DFT results

Task: estimate the MACE-MPA-0 (machine-learned potential) result for indium gallium telluride (In₂GaTe₃) (space group P-3m1).
Answer: shear modulus (Hill average) 17.53 GPa, Young's modulus (Hill average) 45.53 GPa, elastic constant C11 59.95 GPa, elastic constant C12 24.35 GPa, elastic constant C13 28.67 GPa and elastic constant C33 55.66 GPa

Q: What does r2SCAN meta-GGA give for ordered Hf₀.₂₅Zr₀.₇₅N (space group C2/m)?
A: The density of states within about 0.4 eV of the Fermi level is 0.317 states/eV per atom.

Q: What does DFT-LDA give for an Al substitutional on Si in beta-Si₃N₄ (space group P6₃/m) (sublattice concentration 1/12) (remark: doubtful: it includes the strain energy of another functional's geometry)?
A: The substitution energy is 1.42 eV.

Q: What does DFT-LDA give for neutral interstitial C in ordered W₀.₅Mo₀.₅C (space group Pmm2) (32-atom simulation cell)?
A: The density of states within about 0.4 eV of the Fermi level is 0.199 states/eV per atom.

Task: estimate the MACE-MPA-0 (machine-learned potential) result for a neutral O interstitial in zincblende InN (In-rich environment, 32 atoms per supercell).
Answer: formation energy 0.50 eV

Task: estimate the DFT (PBEsol) result for a Ta substitutional on Nb in NbSF₂ (space group P4/mmm) (sublattice concentration 1/8).
Answer: lattice constant a 4.052 Å, lattice constant c 4.677 Å, mean distance from the doped site to its 4 nearest neighbours 1.995 Å and change in volume per atom -0.032 %

Q: What does DFT (PBE) give for a neutral Sb-on-In antisite (site 6 of 6) in In6P3AsSb2 (space group P3m1) (36-atom cell, from the pure elements) (remark: doubtful)?
A: The formation energy is 1.54 eV.

Q: What does DFT (PBE) give for the (1 0 0) BiSbTe₃ surface (space group Immm) (9.1 Å thick film) (remark: doubtful)?
A: The density of states within about 0.2 eV of the Fermi level is 0.397 states/eV per atom.

Q: What does PET-OMat-S (machine-learned potential) give for HgIn2Se4 (space group C2)?
A: The volume is 30.6 Å³/atom.
When HgIn2Se4 (I-4) is measured, the volume is 28.00 Å³/atom (diffraction).

Q: What does SevenNet-0 (machine-learned potential) give for ordered Ba₀.₅Ca₀.₅SnO₃ (space group Fm-3m)?
A: The bulk modulus is 140 GPa.

Task: estimate the PBEsol+D3(BJ) result for a (0 0 1) slab of tin selenide (SnSe₂) (space group Fd-3m) (8.3 Å thick film).
Answer: electron affinity 5.18 eV
In the lab, SnSe2 (P-3m1) shows an electron affinity of 5.18 eV (n-type).

Q: What does PW91 give for the (11-20) surface of AgBiS2 (space group R-3m) (8.1 Å film)?
A: The electron affinity is 3.85 eV.

Q: What does DFT (PBE) give for Si₂P₂O (space group Cmc2₁)?
A: The lattice constant a is 10.09 Å, the lattice constant b is 6.368 Å, the lattice constant c is 5.907 Å, the density is 2.348 g/cm³, the mean distance to the nearest neighbour is 1.896 Å and the shortest distance between two atoms is 1.673 Å.

Task: estimate the PET-MAD-S 1.6+D3(BJ) (machine-learned potential) result for PbGeC2 (space group P3m1).
Answer: shear modulus (Hill average) 80.87 GPa, Young's modulus (Hill average) 198.4 GPa, elastic constant C11 238.3 GPa, elastic constant C12 67.77 GPa, elastic constant C13 48.43 GPa and elastic constant C33 285.4 GPa

Task: estimate the DFT (PBEsol) result for ordered Zr₀.₅Ti₀.₅O₂ (space group I-4m2).
Answer: mean electronic relative permittivity 5.606

Q: What does SevenNet-l3i5 (machine-learned potential) give for 1T-TiSe2 (space group P-3m1) (remark: doubtful: it includes the strain energy of another functional's geometry)?
A: The formation energy is -1.10 eV/atom.

Task: estimate the DFT (PBEsol) result for a (0 0 1) slab of Fe-Co compound Fe₃Co₂ (space group I4/mmm) (21.1 Å thick film).
Answer: density of states within about 0.2 eV of the Fermi level 0.865 states/eV per atom, spin polarisation near the Fermi level -61.61 % and largest spin moment on one atom 2.913 μB

Task: estimate the DFT (PBEsol) result for a neutral I-on-Ag antisite in cesium silver iodide (CsAg₂I₃) (space group Cmcm) (24-site supercell, all Δμ = 0 relative to the elemental phases).
Answer: formation energy 0.28 eV

Task: estimate the MACE-MPA-0 (machine-learned potential) result for the (0001) hexagonal BiNa₃ surface (space group P6₃/mmc) (4.8 Å thick film).
Answer: surface energy 0.20 J/m2

Q: What does DFT (PBEsol) give for the (100) surface of AlPb (space group C2/m) (15.8 Å film)?
A: The work function is 3.98 eV.

Task: estimate the rev-vdW-DF2 result for tin molybdenum oxide (SnMoO₅) (space group P2₁/m).
Answer: lattice constant a 6.534 Å, lattice constant b 3.881 Å, lattice constant c 6.989 Å, density 5.524 g/cm³, mean distance to the nearest neighbour 1.879 Å and β of the conventional cell 91.72 °

Task: estimate the DFT (PBE) result for chalcopyrite GaLiTe₂.
Answer: volume 30.8 Å³/atom

Task: estimate the DFT (PBE) result for rocksalt BaO (space group Fm-3m).
Answer: volume 21.9 Å³/atom

Task: estimate the DFT-LDA result for the Mg-Sc compound MgSc (space group C2/m) (remark: doubtful: it includes the strain energy of another functional's geometry).
Answer: formation energy 0.02 eV/atom